compound	symmetry	case	experiment	method	remark	result
RbMgH2F	P4/mmm, tetragonal	+2.25% uniaxial strain along [110], other dimensions held	-	GGA-PBEsol	-	E_strained − E_unstrained 1.535 meV/atom; σ (uniaxial, tension positive) 1.892 GPa
In2GaBSb4	Pmm2	-	-	r²SCAN	-	volume 28.9 Å3/atom
LiNbF6	Fm-3m, cubic	-	-	vdW-DF-cx	-	volume 15.6 Å3/atom
CsClF6	R-3m, rhombohedral	-1% uniaxial strain along [11-20]	-	HISS	-	calculated bandgap 5.19 eV
YLiO2	R-3m, rhombohedral	-	-	DFT-LDA	without LO-TO splitting	highest-frequency Γ mode without LO–TO splitting 818 cm-1
CuInC4N4	P-43m, cubic	-	-	r²SCAN	doubtful: two programs disagree under PBEsol; without LO-TO splitting	highest-frequency Γ mode without LO–TO splitting 2268 cm-1
monoclinic Ga2S3	Cc	-	Ga2S3 (γ, F-43m): electronic permittivity = 5.8 (298 K, infrared reflectivity)	r²SCAN	-	lowest optical phonon frequency at Γ (imaginary shown as negative) 73.88 cm-1; average high-frequency dielectric constant 5.460; static refractive index n(0) averaged over directions 2.337
orthorhombic Cu2GeSe3	Imm2	-0.5% biaxial strain in the (010) plane	unstrained Cu2GeSe3 (Cc): volume = 21.48 Å³/atom (293 K, diffraction)	r²SCAN	-	volume 21.4 Å3/atom
La3Zn2Ga	Cmmm, orthorhombic	-	-	PET-OMat-S (machine-learned potential)	-	lowest optical phonon frequency at Γ (imaginary shown as negative) 23.11 cm-1
In3Al2AsSb4	R3m, rhombohedral	at 1 GPa	-	PET-MAD-S 1.6+D3(BJ) (machine-learned potential)	-	lowest optical phonon frequency at Γ (imaginary shown as negative) 24.87 cm-1
MnFe2Al3	Cmmm, orthorhombic	on the lattice of MnFe2Ga3	-	DFT-LDA	-	average DOS within approximately ±0.4 eV of the Fermi level 0.776 states/eV per atom; largest atomic spin magnetic moment 2.336 μ_B
HgTe	F-43m, cubic	-3% biaxial strain in the (001) plane	unstrained HgTe (F-43m): volume = 33.85 Å³/atom (diffraction)	MACE-MPA-0 (machine-learned potential)	-	volume 36.2 Å3/atom
Fe2AlGa3	C2, monoclinic	-	-	r²SCAN	-	calculated bandgap 0.00 eV
CoNiAs	P-62m, hexagonal	-	-	HSE	-	average DOS within approximately ±0.4 eV of the Fermi level 0.371 states/eV per atom
HgBeZnTe3	P3m1, trigonal	-	-	HSE	-	volume 28.8 Å3/atom
h-BN-type MgO	-	+0.75% biaxial strain in the (11-20) plane	unstrained MgO (magnesia, Fm-3m): band gap = 7.8 eV	HSE	-	calculated lowest direct band-gap energy E_dir 4.995 eV; E_strained − E_unstrained 0.834 meV/atom; average in-plane stress (tensile positive) 1.526 GPa
B5N3PAs	Imm2, orthorhombic	+4.5% biaxial strain in the (100) plane	-	r²SCAN	without LO-TO splitting	highest-frequency Γ mode without LO–TO splitting 978 cm-1
Cu3Ir4Si2	P-3m1, trigonal	-	-	r²SCAN	without LO-TO splitting	highest-frequency Γ mode without LO–TO splitting 328 cm-1
HfTaNi4Si4	Cmmm, orthorhombic	-	-	r²SCAN	-	average DOS within approximately ±0.4 eV of the Fermi level 0.520 states/eV per atom; maximum zone-centre vibrational frequency of the computational cell 545.0 cm-1; E_mix (ref. HfNi2Si2 and TaNi2Si2, both I4/mmm) 6.914 meV/atom
Fe2PtPd	P4/mmm, tetragonal	+2.4% biaxial strain in the (001) plane	-	EAM (force field)	without LO-TO splitting	highest-frequency Γ mode without LO–TO splitting 253 cm-1
Zn7Se2Te5	R3m, rhombohedral	-	-	HSE	-	volume 27.3 Å3/atom
Na2MgHgF6	R3, rhombohedral	-	-	DD-PBE0	-	calculated lowest direct band-gap energy E_dir 8.197 eV
SrAl2S4	I422, tetragonal	-	-	HSE	-	volume 23.7 Å3/atom
SiSe2	Pa-3	-	SiSe2 (phase not stated): band gap = 2.4 eV	r²SCAN+D3(BJ)	-	calculated bandgap 0.00 eV